DFT results

BiSbSeTe2 [P21/m], under biaxial strain of +1.6% in the (010) plane | HSE06+D3(BJ) | calculated smallest direct gap: 0.630 eV
ordered In0.75Al0.25P0.75As0.25 [Aem2], uniaxially strained by +1% along [010] | HSE06@PBE | calculated smallest direct gap: 1.667 eV
NaH2As3O9 [P-1], under biaxial strain of +1% in the (001) plane | r2SCAN+rVV10 | calculated smallest direct gap: 3.287 eV
MgZn2O3 [C2] | PBE0@PBE | calculated smallest direct gap: 3.971 eV [expt.: MgZn2O3 (alloy, P63mc): band gap = 3.99 eV (film, optical transmission)]
high quartz (SiO2), under biaxial strain of +1% in the (0001) plane | DFT (PBE) | calculated smallest direct gap: 5.747 eV [expt.: unstrained SiO2 (P42/mnm): optical gap = 8.75 eV (single crystal, 290 K, optical absorption threshold)]
cubic Li3Bi, under biaxial strain of +2.4% in the (001) plane | PBE0@PBE | calculated smallest direct gap: 2.202 eV
SnSe (tin selenide) [Cmcm] | DFT (r2SCAN) (remark: doubtful) | calculated smallest direct gap: 0.903 eV [expt.: SnSe (Pnma): smallest direct gap = 1.3 eV (bulk)]
LaScAl2O6 (lanthanum scandium aluminum oxide) [P4/mmm] | hybrid DFT (HSE06) | calculated smallest direct gap: 4.127 eV
bixbyite Ga2O3 | DFT (PBEsol) | calculated smallest direct gap: 2.556 eV [expt.: Ga2O3 (β, C2/m): smallest direct gap = 4.9 eV (ARPES)]
Pb2ZrTiO6 [Pmm2], +1% biaxial strain in the (001) plane | DFT-LDA | calculated smallest direct gap: 2.243 eV
MoSeS [P-3m1], under biaxial strain of +0.8% in the (0001) plane | rev-vdW-DF2 | calculated smallest direct gap: 0.706 eV
CsBiF4 (cesium bismuth fluoride) [R-3m], [0001]–[1-100] shear strain: +1.5% | HSE06@PBE | calculated smallest direct gap: 6.071 eV
h-MgO, under biaxial strain of -0.8% in the (11-20) plane | GW (G0W0@PBE) | calculated smallest direct gap: 5.540 eV [expt.: unstrained MgO (Fm-3m): band gap = 7.7 eV (approximate)]
InAlO3 (indium aluminum oxide) [C2/m], uniaxially strained by +4.5% along [001] | DFT (PBEsol) | calculated smallest direct gap: 2.450 eV
Pb9TiO11 (lead titanium oxide) [P4], under biaxial strain of -2.25% in the (001) plane | PBE+D3(BJ) | calculated smallest direct gap: 1.927 eV
Rb2S3 (rubidium sulfide) [Cmc21], lattice parameters set to K2S3 values | DFT (PBE) | calculated smallest direct gap: 1.287 eV